Sr8MgIn2(010) surface in Immm, film thickness 9.6 Å / PET-OMat-S (machine-learned potential) / surface energy σ: 0.3 J m⁻²
Sc2Pt2Ga in Immm / r²SCAN+SOC (remark: doubtful: it includes the strain energy of another functional's geometry) / formation enthalpy: -1.1 eV/atom
Y2Ag2ZrTiS8 in C2/m / PBEsol / median photon energy hν for optical transitions: 2.475 eV / formation energy referenced to the Imma phases of YAgZrS4 and YAgTiS4: 3.344 meV atom⁻¹
Pd2TlSe3 in P-3m1, Co_{Pd} center (6-fold site), 1-in-12 replacement / HSE06 (remark: doubtful) / calculated largest gap near EF: 0.507 eV / calculated energy gap between occupied and unoccupied states: 0.000 eV
Ca2Pd(10-10) surface in P-62m, film thickness 20.5 Å / LDA / work function Φ: 1.8 eV
strontium aluminate (SrAl2O4) in Ama2, N_{O} center (site 1 of 3), N doping level: 3.12% / mBEEF (remark: doubtful) / calculated largest gap near EF: 2.846 eV [experimental value: undoped SrAl2O4 (P21): band gap 6.5 eV]
Ti3Ta2NbRu6 in I4/mmm, Nb_{Ta}^{0} center, supercell of 24 atoms / r2SCAN / DOS within ~0.4 eV of EF: 1.043 states/eV per atom
pyrite-type iridium dioxide, Zn_{Ir} center, 1-in-16 replacement / r2SCAN / substitutional energy: -0.9 eV